Simulation summary

Compound	Symmetry	System	Functional	Remark	Result	experiment
CrMo2O6	P2_1/c	-	DFT-PBE	-	ρ_calc 5.79 g/cm3; formation energy with respect to competing phases 31 meV per atom; cohesive energy per atom 5.87 eV/atom; DOS at the Fermi level 0.29 per eV per atom	-
α-LiAlO2	-	-	DFT (r2SCAN)	-	elastic shear modulus 115 GPa; Young modulus 278 GPa	-
NpCm2Si2	P4/mbm	-	DFT (r2SCAN)	-	enthalpy of formation -0.56 eV/atom	-
hexagonal Na3P	P6_3/mmc	-	DD-r2SCANH	-	smallest vertical gap relative to the band gap Eg, both from DD-r2SCANH 0.00 eV	-
CsYMgF6	F-43m	-	hybrid DFT (HSE06)	-	theoretical minimum direct band gap 9.40 eV; ρ_calc 3.91 g/cm3	-
CsNaLu2O4	R-3m	-	hybrid DFT (HSE06)	-	theoretical minimum direct band gap 4.39 eV; ρ_calc 7.67 g/cm3; formation energy with respect to competing phases 18 meV per atom	-
β-RbSiH3	-	-	G0W0 with the Bethe-Salpeter equation (from r2SCAN)	estimated for the indirect exciton, with the direct one at 3.63 eV	theoretical G0W0+BSE optical gap 3.35 eV	-
4H-SrMnO3	P63/mmc	double counting: following, kelvin: 600	PBEsol+DMFT at 600 K, paramagnetic	-	PM-phase electronic gap within DMFT 2.1 eV; largest dynamically screened local magnetic moment along a single axis in the paramagnetic phase (DMFT) 2.9 μB; largest instantaneous local magnetic moment along one axis from DMFT 3.11 μB	SrMnO3 (4H hexagonal perovskite, P63/mmc): band gap = 2.5 eV (film, UV-Vis transmission)
LiBiO2	Ibam	-	r2SCANh	-	mean atomic volume 14.6 A^3/atom	volume = 14.51 Å³/atom (diffraction)
FeTiF6	P-1	-	a test of r2SCAN+U's magnetic order (no splitting calculated)	-	mean altermagnetic spin-splitting energy calculated with the HSE06 hybrid functional 0.000 eV	-
TbIn4Te5	R-3m	-	r2SCAN+rVV10	4f moments left out	magnetic moment per atom 0.00 μB per atom	-
Lu2TiRe2Si4	P2_1/c	-	DFT-PBE	-	magnetic moment per atom 0.00 μB per atom	-
NaYSn	P6_3/mmc	-	DFT-PBE	-	mean atomic volume 27.1 A^3/atom	-
VAu4	I4/m	-	DFT-PBE	-	enthalpy of formation -0.02 eV/atom	-
NaMnO2	I4_1/a	-	DFT (r2SCAN)	-	maximum altermagnetic spin splitting 0.38 eV; average AM spin splitting 0.126 eV; E(lowest non-altermagnetic order) − E(lowest altermagnetic order) 0.0 meV per magnetic atom	-
Mn3Pt2Sn2	I-42d	-	DFT (r2SCAN)	-	ρ_calc 10.49 g/cm3; formation energy with respect to competing phases -22 meV per atom; cohesive energy per atom 4.45 eV/atom; DOS at the Fermi level 0.17 per eV per atom	-
Os2SbAsTe2	P2_1	-	hybrid DFT (HSE06)	-	theoretical Eg 1.26 eV	-
monoclinic SbI3	-	-	r2SCAN+D4	-	mean atomic volume 42.5 A^3/atom	SbI3 (R-3): volume = 42.20 Å³/atom (diffraction)
LiTi2O3	Immm	-	DFT (r2SCAN)	-	mean atomic volume 9.0 A^3/atom	-
CaCO3	P-62c	-	hybrid DFT (HSE06)	-	mean atomic volume 12.7 A^3/atom	CaCO3 (R-3c): volume = 12.29 Å³/atom (298 K, diffraction)
Tl2Cd3(CN2)4	C2/m	-	DD-r2SCANH with spin-orbit coupling	-	theoretical Eg 2.90 eV	-
LiLaSnP2	R-3m	-	DFT (r2SCAN)	-	ρ_calc 4.57 g/cm3; formation energy with respect to competing phases 31 meV per atom; cohesive energy per atom 4.05 eV/atom	-
RbBiS2	R-3m	-	DFT (LDA)	-	magnetic moment per atom 0.00 μB per atom	-
MnPTe3	R-3	-	DFT (r2SCAN)	-	μ_0M (r2SCAN) 0.00 T	-